Calculated properties

According to r2SCAN, In2Al4N3Sb3 (P3m1, no. 156) has an average volume per atom of 19.0 Å³ per atom. At the r2SCAN+rVV10 level, TiSiC2 (R3m) shows an average volume per atom of 10.8 Å³ per atom. According to PBEsol, RbIrF6 (R-3m, no. 166) has an average volume per atom of 16.5 Å³ per atom. According to PBEsol, MgSnSi2O7 (C2) has an average volume per atom of 11.3 Å³ per atom. At the PBEsol level, Cu4ZnCdAl2Te8 (Amm2, no. 38) (-1% biaxial strain parallel to (001)) shows an average volume per atom of 27.0 Å³ per atom. According to MACE-MPA-0 (machine-learned potential), Mn2Fe2Ni3 (Imm2, no. 44) has an average volume per atom of 11.2 Å³ per atom. At the r2SCAN level, CdMoN2 (P63mc, no. 186) (uniaxial strain ε = -0.5% along [0001]) shows an average volume per atom of 12.0 Å³ per atom. According to r2SCAN+D3(BJ), NbW2S5Te (Cm, no. 8) (-0.5% biaxial strain parallel to (010)) has an average volume per atom of 19.5 Å³ per atom. According to PET-OMat-S (machine-learned potential), CuAu-ordered Ga2PAs (+1% biaxial strain parallel to (001)) has an average volume per atom of 22.5 Å³ per atom. According to SevenNet-0 (machine-learned potential), CdHg3S2Te2 (R3m) has an average volume per atom of 31.8 Å³ per atom. At the rVV10 level, C2H12N12O4 (C2/c, no. 15) shows an average volume per atom of 9.1 Å³ per atom. As measured, it has a volume of 9.21 Å³/atom (173 K, diffraction). According to PET-OMat-S (machine-learned potential), Pb2Sn2S3Te (Pmm2, no. 25) (uniaxial strain ε = -1.2% along [100]) has an average volume per atom of 28.4 Å³ per atom. According to HSE06, Ca3MgZn2N2As2 (Pm, no. 6) has an average volume per atom of 18.6 Å³ per atom. At the r2SCAN+rVV10 level, SnReSe4 (P2/m, no. 10) shows an average volume per atom of 23.6 Å³ per atom. At the PBEsol level, Ti2MoPt (P4/mmm, no. 123) shows an average volume per atom of 15.2 Å³ per atom. According to PET-OMat-S (machine-learned potential), Au2CdGeTe4 (I-42m, no. 121) has an average volume per atom of 32.7 Å³ per atom.